Benchmark for YbMn2Ge2 (I4/mmm)

Volume: calculated: r2SCAN meta-GGA 18.21 Å³/atom; DFT (PBEsol) 16.09 Å³/atom; PET-OMat-S (machine-learned potential) 16.35 Å³/atom | measured: 17.89 Å³/atom (diffraction)
Lattice constant a: calculated: DFT (PBEsol) 3.875 Å | measured: 4.043 Å (diffraction); 4.067 Å (CeAl2Ga2 type)
Lattice constant c: calculated: DFT (PBEsol) 10.72 Å | measured: 10.871 Å (CeAl2Ga2 type)